First-principles data

Calculations on a (010)-oriented ordered Zr0.5Hf0.5O2 surface (space group P2_1/m) (t_film = 5.2 Å) with DFT-PBEsol yield a VBM depth below vacuum of 5.4 eV.
Calculations on a (11-20)-oriented CuPt-type In0.5Al0.5P surface (t_film = 8.0 Å) with PBE0@PBE yield a VBM depth below vacuum of 6.3 eV.
Calculations on a (110)-oriented zinc-blende magnesium selenide surface (t_film = 16.8 Å) with DFT-PBEsol yield a VBM depth below vacuum of 6.3 eV.
When the (111) surface of Cu2O (Pn-3m) is measured, the ionisation energy is 5.62 eV (cuprite, simple cubic, (111) face, 300 K, photoemission with 6 eV laser light). Calculations on a (111)-oriented red copper oxide surface (space group Pn-3m) (t_film = 7.3 Å) with DFT-PBEsol yield a VBM depth below vacuum of 4.9 eV.
With PBEsol+D3, we obtain for a (110)-oriented zinc-blende TlBi surface (t_film = 4.8 Å) a VBM depth below vacuum of 4.1 eV.
Calculations on a (001)-oriented wolframite-type scandium orthoniobate surface (space group P2/c) (t_film = 10.1 Å) with DFT-PBEsol yield a VBM depth below vacuum of 6.8 eV.
With HSE06@PBE, we obtain for a (100)-oriented ordered Ga0.5Al0.5N surface (space group Pmn2_1) (t_film = 7.9 Å) a VBM depth below vacuum of 6.6 eV.
With r²SCAN+D3(BJ), we obtain for an ultrathin sheet of CdI2-type magnesium dibromide (2-layer-thick film) a VBM depth below vacuum of 7.7 eV.
Calculations on the (100) surface of SnGeSi (space group Imm2) (8.3 Å film, hydrogen-capped) with PBE+D3 yield a VBM depth below vacuum of 4.4 eV.
Calculations on an ultrathin sheet of hafnium(IV) selenide with HSEsol yield a VBM depth below vacuum of 6.0 eV.
With vdW-DF-C09, we obtain for a (100)-oriented lanthanum copper oxyselenide surface (space group P4/nmm) (t_film = 6.0 Å) a VBM depth below vacuum of 3.5 eV.
Experimentally, SiO2 (amorphous) has an ionisation energy of 9.4 eV. Calculations on the (100) facet of stishovite (silicon(IV) oxide) (space group P4_2/mnm) (t_film = 6.3 Å) with LAK yield a VBM depth below vacuum of 9.2 eV.